First-principles data

We ran HSE on a neutral Hf vacancy in HfCuAl5 (P4/mmm) (28-atom cell) and found that its average DOS within approximately ±0.4 eV of the Fermi level is 0.312 states/eV per atom.

We ran MS1 on a Pb dopant on an Au site in AuAgBaS2 (C2/m, no. 12) (1/6 substitution) (remark: doubtful: it includes the strain energy of another functional's geometry) and found that its substitution energy E_sub is 0.05 eV.

We ran WC on the (110) surface plane of AuO (P21/c, no. 14) (film thickness 10.9 Å) (remark: doubtful: it includes the strain energy of another functional's geometry) and found that its surface energy σ is 1.25 J m-2.

When Nb3Zr2Hf2N7 (C2/m, no. 12) is calculated with TM (remark: doubtful: it includes the strain energy of another functional's geometry), the formation energy from the elements is -1.56 eV per atom.

When a Rh dopant on a Co site (site 1 of 2) in Al4CuNiCo2 (Pmm2, no. 25) (1/8 substitution) is calculated with HSE, the average DOS within approximately ±0.4 eV of the Fermi level is 0.205 states/eV per atom.

We ran TASK on a Bi dopant on a Se site (next to 3 Mo) in Mo3WS4Se4 (Pmm2, no. 25) (1/8 substitution) and found that its total spin moment ms of the cell is 1.005 μB and its max. atomic spin moment ms is 0.184 μB.

When the (010) surface plane of CoZr2S4 (Cm, no. 8) (film thickness 5.4 Å) is calculated with HSE12s (remark: doubtful: this k-mesh is coarse for a metal), the ionization potential (IP) is 4.29 eV.

We ran r²SCAN on the (11-20) surface plane of Zn3BeS2Se2 (R3m, no. 160) (film thickness 9.5 Å) and found that its CBM depth below vacuum is 3.24 eV.

When In substituting for Ge (site 2 of 2) in SnGe2SiSe8 (P2) (1 in 8) is calculated with BEEF-vdW (remark: doubtful: it includes the strain energy of another functional's geometry), the substitution energy E_sub is 0.42 eV.

We ran GGA-PBEsol on DyCuOSe (P4/nmm) (remark: not the ground state) and found that its average DOS within approximately ±0.2 eV of the Fermi level is 2.082 states/eV per atom, its spin polarization near the Fermi level is -98.12 % and its max. atomic spin moment ms is 4.762 μB.

We ran PBEsol+DMFT on a 2D slab of TiBr2 (C2/m, no. 12) (1 layer thick) and found that its highest long-lived on-site d-electron moment in the paramagnetic (PM) phase is 0.277 μB and its maximum instantaneous local moment of a d shell is 1.615 μB.

When a Ru dopant on a Sn site in rock salt SnSe (1/16 substitution) is calculated with HSE, the theoretical gap between the highest occupied and lowest unoccupied levels is 0.117 eV.

When Ni6GeTe2 (I4mm, no. 107) is calculated with SevenNet-l3i5 (machine-learned potential), the bulk modulus B is 102 GPa.

We ran r²SCAN on the (001) surface of TiNb10 (C2/m) (18.5 Å film) and found that its vacuum work function is 3.69 eV.

When the (110) surface plane of CoMnCrSi (F-43m, no. 216) (film thickness 7.9 Å) is calculated with GGA-PBEsol (remark: doubtful), the vacuum work function is 4.81 eV.

We ran GGA-PBEsol on a Ge dopant on a Co site in double perovskite CoFeLa2O6 (R-3, no. 148) (1/4 substitution) and found that its total spin moment ms of the cell is 19 μB and its max. atomic spin moment ms is 3.506 μB.

We ran rVV10 on NiO2 (R-3m, no. 166) and found that its average electron effective mass is 0.82 m_0.

When a neutral Hf monovacancy (site 1 of 2) in NbHf2SiC4 (Pmc21, no. 26) (32-atom supercell, referenced to the pure elements) is calculated with mBEEF (remark: doubtful: it includes the strain energy of another functional's geometry), the formation energy E_f is 4.87 eV.

When a N dopant on a S site (site 2 of 3) in W2S3Se (P21/m, no. 11) (doped with 16.7% nitrogen) is calculated with r2SCAN+D3(BJ), the theoretical gap between the highest occupied and lowest unoccupied levels is 0.000 eV.

We ran GGA-PBEsol on a Pt dopant on a vanadium site in tetragonal zircon VBiO4 (I41/amd, no. 141) (1/6 substitution) and found that its theoretical widest gap in the density of states around EF is 0.792 eV and its theoretical gap between the highest occupied and lowest unoccupied levels is 0.000 eV.

When a neutral Bi interstitial in Sn3SbBi3 (P-1) (28-atom cell) is calculated with HSE, the average DOS within approximately ±0.4 eV of the Fermi level is 0.458 states/eV per atom.

When SnPb4S5 (I4/m, no. 87) is calculated with HISS, the theoretical bandgap energy is 0.68 eV. Measurements on Pb0.8Sn0.2S (alloy, Pnma) find a band gap of 1.22 eV (295 K, diffuse reflectance).

We ran HSE03 on a neutral Ta-on-Ti antisite in Pt2Ta5Ti (P-4m2, no. 115) (periodic cell with 32 atoms) and found that its average DOS within approximately ±0.4 eV of the Fermi level is 0.715 states/eV per atom.

We ran HSE on Al3NiCoW3 (P-62c, no. 190) (remark: doubtful: it includes the strain energy of another functional's geometry) and found that its excess enthalpy over a mechanical mixture of P-62m W3Co2Al3 and P-62m W3Ni2Al3 is 10.34 meV atom⁻¹.